Calculated properties

vdW-DF3-opt2 run on Nb3Br8 (space group No. 166) (remark: without LO-TO splitting) finished: highest phonon wavenumber at q = 0 (without LO–TO splitting) = 305 cm⁻¹; vs expt.: highest zone-centre phonon = 310 cm⁻¹ (300 K, polarized Raman scattering)
rev-vdW-DF2 run on zinc-blende CuCl (space group No. 216) (remark: without LO-TO splitting) finished: highest phonon wavenumber at q = 0 (without LO–TO splitting) = 148 cm⁻¹; vs expt.: highest zone-centre phonon = 173 cm⁻¹ (single crystal, 80 K, Raman)
r2SCAN, harmonic run on EuPd2Si2 (space group No. 139) (remark: without LO-TO splitting) finished: highest phonon wavenumber at q = 0 (without LO–TO splitting) = 361 cm⁻¹; vs expt.: highest zone-centre phonon = 339 cm⁻¹ (tetragonal ThCr2Si2-type, single crystal, 300 K, Raman scattering)
vdW-DF3-opt2 run on Ca12Al14O33 (space group No. 82) (remark: without LO-TO splitting) finished: highest phonon wavenumber at q = 0 (without LO–TO splitting) = 913 cm⁻¹
BLYP run on alpha-KHF2 (space group No. 140) (remark: without LO-TO splitting) finished: highest phonon wavenumber at q = 0 (without LO–TO splitting) = 1348 cm⁻¹; vs expt.: highest zone-centre phonon = 1450 cm⁻¹ (infrared absorption between 90 and 293 K)
B3LYP run on wurtzite InN (remark: without LO-TO splitting) finished: highest phonon wavenumber at q = 0 (without LO–TO splitting) = 568 cm⁻¹; vs expt.: InN (F-43m): highest zone-centre phonon = 457 cm⁻¹ (film, Raman scattering)
r2SCAN, harmonic run on kyawthuite (BiSbO4) (space group No. 15) (remark: without LO-TO splitting) finished: highest phonon wavenumber at q = 0 (without LO–TO splitting) = 774 cm⁻¹; vs expt.: highest zone-centre phonon = 783 cm⁻¹ (powder, Raman)
BLYP run on skutterudite CoSb3 (remark: without LO-TO splitting) finished: highest phonon wavenumber at q = 0 (without LO–TO splitting) = 225 cm⁻¹; vs expt.: highest zone-centre phonon = 275 cm⁻¹ (skutterudite, infrared-active Fu mode, far-infrared reflection)
B3LYP run on chalcostibite CuSbS2 (remark: without LO-TO splitting) finished: highest phonon wavenumber at q = 0 (without LO–TO splitting) = 339 cm⁻¹; vs expt.: CuSbS2 (orthorhombic chalcostibite, Pnma): highest zone-centre phonon = 332 cm⁻¹ (film, Raman spectroscopy)
r2SCAN+U, harmonic run on NiWO4 (space group P2/c) (remark: without LO-TO splitting) finished: highest phonon wavenumber at q = 0 (without LO–TO splitting) = 893 cm⁻¹; vs expt.: highest zone-centre phonon = 887 cm⁻¹ (powder, Raman scattering)
GGA-PBEsol run on Cs2HfF6 (space group P-3m1) (remark: without LO-TO splitting) finished: highest phonon wavenumber at q = 0 (without LO–TO splitting) = 572 cm⁻¹
r²SCAN run on rock-salt BaSe (space group Fm-3m) (remark: without LO-TO splitting) finished: highest phonon wavenumber at q = 0 (without LO–TO splitting) = 107 cm⁻¹; vs expt.: highest zone-centre phonon = 100 cm⁻¹ (infrared reflection TO mode)
r2SCAN+D4 run on K3GdF6 (space group No. 14) (remark: without LO-TO splitting) finished: highest phonon wavenumber at q = 0 (without LO–TO splitting) = 461 cm⁻¹
BLYP run on rock-salt NaF (space group Fm-3m) (remark: without LO-TO splitting) finished: highest phonon wavenumber at q = 0 (without LO–TO splitting) = 221 cm⁻¹; vs expt.: highest zone-centre phonon = 250.5 cm⁻¹
LAK run on CuFeS2 (space group No. 122) (remark: without LO-TO splitting) finished: highest phonon wavenumber at q = 0 (without LO–TO splitting) = 352 cm⁻¹
r²SCAN run on chalcopyrite ZnSnP2 (space group No. 122) (remark: without LO-TO splitting) finished: highest phonon wavenumber at q = 0 (without LO–TO splitting) = 356 cm⁻¹